First-principles data

* Sn$_{3}$STe$_{2}$ (space group P$\bar{3}$m1), +2% uniaxial strain along [0001]: PBE (remark: without LO-TO splitting) highest-frequency Γ mode without LO–TO splitting 170 cm^-1
* Ba2OTe (space group R-3m): PBE (remark: without LO-TO splitting) highest-frequency Γ mode without LO–TO splitting 212 cm^-1
* ordered Hf$_{0.25}$Zr$_{0.75}$S$_{2}$ (space group P$\bar{4}$2m): PBEsol (remark: doubtful: it includes the strain energy of another functional's geometry) E$_{f}$ -1.42 eV/atom
* ordered Ba$_{0.5}$Sr$_{0.5}$HfO$_{3}$ (space group P4/mmm): PBE CBM effective mass 0.49 mₑ
* ordered Ge$_{0.2}$Si$_{0.8}$ (space group R$\bar{3}$m), -1% biaxial strain in the (0001) plane: PBE volume 20.7 Å³/atom
* GaAlN2 (space group Cm): PBE calculated E$_{g}$ 2.76 eV
* InGaNAs (space group Pm): PET-OMat-S (machine-learned potential) volume 19.4 Å³/atom
* ordered Hf$_{0.75}$Zr$_{0.25}$S$_{0.75}$Se$_{1.25}$ (space group P3m1), +3.6% biaxial strain in the (0001) plane: PBE+D3(BJ) volume 24.5 Å³/atom
* Sn3GeO8 (space group I-42m): PBE volume 11.3 Å³/atom
* Co$_{3}$Cu (space group P$\bar{3}$m1): PET-OMat-S (machine-learned potential) bulk modulus 164 GPa
* In$_{6}$Sn (space group C2/m), +0.75% biaxial strain in the (001) plane: PBEsol (remark: doubtful: the k-mesh, or the interpolation on it, may be too coarse) density of states N(E) averaged over approximately E$_{F}$ ± 0.2 eV 0.442 states/eV per atom
* BAlAsSb (space group R3m): PBE+D3(BJ) calculated minimum direct energy gap 1.203 eV
* ferroelectric orthorhombic hafnia: PBE0@PBE calculated minimum direct energy gap 7.314 eV; vs lab value: HfO2 (monoclinic, P21/c): smallest direct gap = 5.61 eV (powder, 300 K, diffuse reflectance)
* InAlO$_{3}$ (space group R32), +0.75% uniaxial strain along [1-100]: LDA CBM effective mass 0.27 mₑ
* ordered NiSi$_{0.25}$Ge$_{0.75}$ (space group Pm), +1% uniaxial strain along [001]: PBEsol density of states N(E) averaged over approximately E$_{F}$ ± 0.2 eV 0.304 states/eV per atom, energy relative to the unstrained structure 0.409 meV/atom, uniaxial stress (+ tensile, − compressive) 1.251 GPa
* zinc-blende gallium nitride: PBE bulk modulus 171 GPa; vs lab value: GaN (wurtzite, P63mc): bulk modulus = 195 GPa
* hexagonal WSi2 (space group P6222): HSE06 calculated E$_{g}$ 0.49 eV; vs lab value: WSi2 (hexagonal, P6222): band gap = 0.4 eV (film, resistivity vs temperature)
* RuCoNiSi$_{6}$ (space group P3m1): PBEsol unit cell dimension a 3.812 Å, c-axis length 9.565 Å, mass density 5.343 g/cm^3, mean distance to the closest neighbouring atom 2.313 Å, minimum first-shell distance around Co 2.257 Å, longest Co–neighbour distance in the first coordination sphere 2.341 Å
* ordered GaP$_{0.5}$Sb$_{0.5}$ (space group P3m1), at 3 GPa: PET-MAD-S 1.6 (machine-learned potential) (remark: without LO-TO splitting) highest-frequency Γ mode without LO–TO splitting 363 cm^-1
* KScHf2O6 (space group Amm2): r2SCAN (remark: doubtful) CBM effective mass 2.24 mₑ
* Pb$_{4}$C$_{3}$Ge (space group Amm2): WC calculated E$_{g}$ 0.00 eV
* NbGeO$_{4}$ (space group I$\bar{4}$m2): PBE (remark: doubtful: it includes the strain energy of another functional's geometry) E$_{f}$ -1.98 eV/atom
* ZrHfCN (space group Cm), +1% biaxial strain in the (010) plane: r2SCAN density of states N(E) averaged over approximately E$_{F}$ ± 0.2 eV 0.231 states/eV per atom, energy relative to the unstrained structure 4.167 meV/atom, mean biaxial stress (tension positive) 5.526 GPa
* In2GaAsSb2 (space group Imm2), +2.25% uniaxial strain along [010], other dimensions held: PBE calculated E$_{g}$ 0.00 eV
* InBSb$_{2}$ (space group P3m1): PBEsol density of states N(E) averaged over approximately E$_{F}$ ± 0.2 eV 0.259 states/eV per atom, mean Fermi speed 4.833 10⁵ m/s
* Mo$_{2}$Fe$_{2}$N (space group P4/mmm): MACE-MPA-0 (machine-learned potential) (remark: without LO-TO splitting) highest-frequency Γ mode without LO–TO splitting 495 cm^-1
* ScInO$_{3}$ (space group R32): LDA directionally averaged hole effective mass (harmonic mean) 1.370 mₑ
* SnGe (space group R-3m), +3% biaxial strain in the (0001) plane: PBEsol calculated E$_{g}$ 0.00 eV
* Re3Fe3Pd2 (space group Amm2): MACE-MPA-0 (machine-learned potential) Voigt–Reuss–Hill shear modulus 75.41 GPa, E$_{VRH}$ 200.9 GPa
* ordered Cd$_{0.5}$Hg$_{0.5}$S$_{0.5}$Te$_{0.5}$ (space group P2), +3% biaxial strain in the (100) plane, other dimensions held: PET-OMat-S (machine-learned potential) energy relative to the unstrained structure 10.62 meV/atom, mean biaxial stress (tension positive) 1.795 GPa
* CuCoAl$_{2}$ (space group Fm$\bar{3}$m): PBE E$_{f}$ -0.37 eV/atom
* CaMnSn (space group P4/nmm): PBEsol (remark: not the ground state) volume 23.8 Å³/atom; vs lab value: volume = 25.13 Å³/atom (diffraction)